Computed values

r2SCAN run on NiNb2Ta8 (space group C2/m, no. 12) finished: atomic volume = 17.4 A^3/atom
PBEsol run on Sc5PdGa4 (space group P4/mmm) finished: atomic volume = 18.0 A^3/atom
r2SCAN run on Pt3SnTe8 (space group P2/m, no. 10), (010) biaxial strain, ε = -1.5% finished: atomic volume = 27.3 A^3/atom
r2SCAN run on K8AgAuBr6 (space group Immm) finished: atomic volume = 36.8 A^3/atom
MACE-MPA-0 (machine-learned potential) run on SrZrSe3 (space group Pnma), -1% uniaxial strain along [001] finished: atomic volume = 26.5 A^3/atom
vdW-DF-cx run on Zr3Se (space group Cmcm, no. 63) finished: atomic volume = 20.5 A^3/atom
r2SCAN run on Co2N (space group P-31m) finished: atomic volume = 8.9 A^3/atom; vs experiment: Co2N (Pnnm): volume = 9.52 Å³/atom (diffraction)
PBEsol run on Al5RhNiCo2Ru (space group Amm2, no. 38) finished: atomic volume = 12.2 A^3/atom
MACE-MPA-0 (machine-learned potential) run on TiSi2O6 (space group C2, no. 5) finished: atomic volume = 15.2 A^3/atom
r2SCAN run on Cr5VTa4 (space group P4/mmm, no. 123) finished: atomic volume = 14.2 A^3/atom
r2SCAN run on V2Al (space group I4/mmm) finished: atomic volume = 14.0 A^3/atom
r2SCAN+rVV10 run on SnZrTe4 (space group Imm2, no. 44) finished: atomic volume = 30.4 A^3/atom